Calculated properties

Compound	Space group	Case	Functional	Remark	Result	measured
Li6MgCl8	Fm-3m	-	PBE	-	direction-averaged hole mass m_h (harmonic mean) 1.130 m_e	-
Al1 Fe1 O6 Sb2	C2/m	-	PBEsol	-	mean atomic volume 11.0 Å³/atom	-
aluminium nitride (AlN)	P6_3mc	fixed NbN cell	PET-OMAD-S (machine-learned potential)	without LO-TO splitting	highest optical phonon frequency at Γ 672 cm-1	AlN (F-43m): highest zone-centre phonon 646 cm⁻¹ (film, infrared spectroscopic ellipsometry)
Mo2Cu	P-3m1	-	EAM (force field)	-	bulk modulus B_0 115 GPa	-
InGaSc2N4	P3m1	on the lattice of InGaAl2N4	PBE	-	lowest zone-center optical phonon frequency (negative if imaginary) 42.87 cm-1	-
Mo4 Ru1	I4/mmm	at a pressure of 3 GPa	PBE	-	unit cell dimension a 2.700 Å; unit-cell parameter c 21.23 Å; D_calc 10.41 g/cm^3; mean NN distance 2.700 Å; min. Ru–1NN distance 2.700 Å; largest Ru–ligand distance in the first coordination shell 2.713 Å	-
Ge1 Ti1	P6_3/mmc	initialized in the NiAs-type phase	WC	doubtful	DOS near E_F (about ±0.2 eV) 0.464 states/eV per atom	-
vacancy-ordered double perovskite potassium hexachlorotitanate(IV)	-	uniaxially strained by +1.6% along [110]	PET-OMAD-S (machine-learned potential)	-	mean atomic volume 25.8 Å³/atom	unstrained K2TiCl6 (Fm-3m): volume 26.08 Å³/atom (diffraction)
Mn	Im-3m	-	PBE	not the ground state	DOS near E_F (about ±0.2 eV) 2.043 states/eV per atom; average band velocity magnitude at E_F 2.601 10⁵ m/s; degree of spin polarisation around E_F 55.13 %; modulus of rigidity (Hill average) 53.85 GPa; Hill-averaged Young's modulus 150.5 GPa; elastic stiffness constant C11 255.1 GPa	Mn (I-43m): Young's modulus 200 GPa (293 K); Mn (α, I-43m): shear modulus 79.5 GPa
Y2WO6	Ccce	-	PBEsol	-	electron effective mass 2.20 m_e	-
Ba1 O6 Pb1 Ti2	Pmm2	uniaxially strained by -1% along [001]	PBEsol	-	strain-induced change in total energy 0.275 meV atom⁻¹; σ (uniaxial, tension positive) -0.602 GPa	-
O8 Ti1 V2 W1	P2/m	uniaxially strained by -3% along [001]	PBE	-	DOS near E_F (about ±0.4 eV) 0.475 states/eV per atom; degree of spin polarisation around E_F 78.69 %; maximum local spin moment 1.390 Bohr magnetons; strain-induced change in total energy 4.752 meV atom⁻¹; σ (uniaxial, tension positive) -4.476 GPa	-
Pd1 Pt1 S4	-	nanosheet	r²SCAN	-	EA 5.24 eV	-
sodium hexafluoroscandate (Na3ScF6)	Fm-3m	-	r²SCAN	-	mean atomic volume 14.2 Å³/atom	Na3ScF6 (P21/c): volume 13.20 Å³/atom (diffraction)
Ca3 O7 Ru1 V1	I4mm	-	PBE+U	-	maximum local spin moment 0.970 Bohr magnetons	-
Se6 Te1 W1	R-3	-	PET-OMAD-S (machine-learned potential)	-	bulk modulus B_0 47 GPa	-
Ga6 N5 P1	P31m	-	PBEsol	-	electron effective mass 0.15 m_e	-
Al1 Nb1 O8 Ta1 Y1	P2	-	MACE-MPA-0 (machine-learned potential)	without LO-TO splitting	highest optical phonon frequency at Γ 783 cm-1	-
cubic perovskite barium metatitanate	-	fixed PbTiO3 cell	optB86b-vdW	-	theoretical energy gap 1.82 eV	unstrained BaTiO3 (Pm-3m): band gap 3.41 eV (thermal gap from high-temperature equilibrium conductivity (above 600 C), conductivity minimum vs PO2)
calcium ruthenium trioxide (CaRuO3)	Pm-3m	fixed CaSnO3 cell	rSCAN	-	DOS near E_F (about ±0.2 eV) 0.267 states/eV per atom; degree of spin polarisation around E_F -46.28 %; maximum local spin moment 1.871 Bohr magnetons	-
Bi4SeS5	P21/m	-	vdW-DF-cx	-	theoretical lowest direct band-gap energy E_dir 0.970 eV	-
Mo2 S8 W1 Zr1	Pmm2	-	PBE+D3(BJ)	-	E_f -1.03 eV per atom	-
ordered AlAs0.5P0.5	P3m1	-	PBEsol	-	electron effective mass 0.32 m_e	-
Ir1 Si8 Ti4 W3	Pm	uniaxially strained by +3% along [010], zero transverse strain	r²SCAN	-	DOS near E_F (about ±0.4 eV) 0.584 states/eV per atom; strain-induced change in total energy 9.323 meV atom⁻¹; σ (uniaxial, tension positive) 6.948 GPa	-